tetragonal Rb4Ca3F10 in I4/mmm, no. 139
functional: r²SCAN
average volume per atom: 18 A^3/atom

orthorhombic Sr6Pt11Sn12 in Ibam, no. 72
functional: r²SCAN
average volume per atom: 24 A^3/atom

monoclinic AgMgSn2Se4 in P2/m, no. 10
functional: r²SCAN
average volume per atom: 24 A^3/atom

orthorhombic Mg3Pd3Ga8 in Immm, no. 71
functional: r²SCAN
average volume per atom: 18 A^3/atom

orthorhombic Rb3GaPb4 in Pmmn, no. 59
functional: r²SCAN
average volume per atom: 41 A^3/atom

YRuGa5 in P4/mmm
functional: r²SCAN
average volume per atom: 18 A^3/atom

monoclinic La6Ni3Ag in P2_1/m, no. 11
functional: r²SCAN
average volume per atom: 29 A^3/atom

AgAsO2 in C2
functional: r²SCAN
average volume per atom: 17 A^3/atom

tetragonal Sc2MgNbC in P4/mmm, no. 123
functional: r²SCAN
average volume per atom: 18 A^3/atom

triclinic C18H18CoN4O6 in P-1, no. 2
functional: r²SCAN+rVV10
average volume per atom: 9 A^3/atom
observed: volume = 9.68 Å³/atom (150 K, diffraction)

orthorhombic LiTl2PbBr5 in Cmc2_1, no. 36
functional: r²SCAN+rVV10
average volume per atom: 31 A^3/atom

trigonal K3NaNi2Cl9 in P-3m1, no. 164
functional: r²SCAN+U
average volume per atom: 24 A^3/atom

Mg2Ru7O18 in P-1
functional: r²SCAN
average volume per atom: 11 A^3/atom

orthorhombic La2Co5Zn5 in Pmmm, no. 47
functional: r²SCAN
average volume per atom: 16 A^3/atom

rhombohedral Na2HgGeBr6 in R3, no. 146
functional: r²SCAN+rVV10
average volume per atom: 30 A^3/atom

orthorhombic CaTeO3 (calcium tellurite) in Pnma, no. 62
functional: r²SCAN
average volume per atom: 15 A^3/atom
observed: CaTeO3 (P-1): volume = 16.41 Å³/atom (200 K, diffraction)

monoclinic La4SnSbSe2 in P2/m, no. 10
functional: r²SCAN+rVV10
average volume per atom: 32 A^3/atom

C14H12BrNO in P21
functional: r²SCAN+rVV10
average volume per atom: 10 A^3/atom

monoclinic Ti4Ni3Zn2 in C2/m, no. 12
functional: r²SCAN
average volume per atom: 14 A^3/atom

triclinic C16H11MnN4O3 in P-1, no. 2
functional: r²SCAN+rVV10
average volume per atom: 10 A^3/atom

TaMoSb in P4/nmm
functional: r²SCAN+rVV10
average volume per atom: 20 A^3/atom

triclinic Mg4GaBi2 in P1, no. 1
functional: r²SCAN
average volume per atom: 25 A^3/atom

tetragonal Y5Ru4Pt in P4/mmm, no. 123
functional: r²SCAN
average volume per atom: 20 A^3/atom

LiCuMgF6 in P42nm
functional: r²SCAN
average volume per atom: 10 A^3/atom